LiAlSi₂N₄ (space group P1) by PBE → magnetic moment per atom 0.00 μB/atom
BeGeN₂ (space group Pca2₁) by r2SCAN → magnetic moment per atom 0.00 μB/atom
AgTaS₃ (space group Cmcm) by r²SCAN+rVV10 → E_form -0.81 eV atom⁻¹
Np3Ru2Bi (space group P4/mmm) by PBE → magnetic moment per atom 1.86 μB/atom
MgMnS₂ (space group Imm2) by r²SCAN+rVV10 → ρ 3.44 g/cm³, decomposition energy (negative if stable) 34 meV atom⁻¹, cohesive energy of the solid 4.23 eV atom⁻¹
BaPd₂As₂ (space group P4/nmm) by r2SCAN → ρ 7.85 g/cm³, decomposition energy (negative if stable) 16 meV atom⁻¹, cohesive energy of the solid 4.03 eV atom⁻¹, Fermi-level density of states 0.56 per eV per atom
SrAl₄ (space group I4/mmm) by r2SCAN → magnetic moment per atom 0.00 μB/atom
Si₃H₇O₂(OH) (space group P1) by r²SCAN+D4 → E_form -0.87 eV atom⁻¹
RbNaTe (space group Pbca) by HSE06 → computed smallest direct gap 2.62 eV, computed band gap in the presence of spin-orbit coupling 2.42 eV
Cs2NaLaF6 (space group Fm-3m) by PBE → magnetic moment per atom 0.00 μB/atom
NaIn5Se5S3 (space group R3m) by r²SCAN+rVV10 → atomic volume 25.5 A^3/atom
Tl₄ZrO₄ (space group Pnnm), without spin polarization by r²SCAN+rVV10 → atomic volume 20.4 A^3/atom
DyPd₂Ga (space group P6₃/mmc) by PBE → ρ 9.74 g/cm³, decomposition energy (negative if stable) 3 meV atom⁻¹, Fermi-level density of states 0.54 per eV per atom
Zr₂Fe (space group I4/mcm) by r2SCAN → E_form 0.01 eV atom⁻¹
hafnium(IV) silicate (space group I4₁/amd) by r2SCAN → G-modulus 114 GPa, modulus of elasticity in tension 296 GPa; vs experiment: Young's modulus 297 GPa (powder, nanoindentation)
Li5GeO4 (space group P-1) by the learned potential PET-MAD, at its own relaxed structure and not DFT's → equilibrium volume predicted by a machine-learned interatomic potential 11.81 A^3/atom, MLIP formation energy (MLIP-relaxed structures) -1.903 eV atom⁻¹, MLIP energy above competing phases (MLIP-relaxed structures) 153 meV atom⁻¹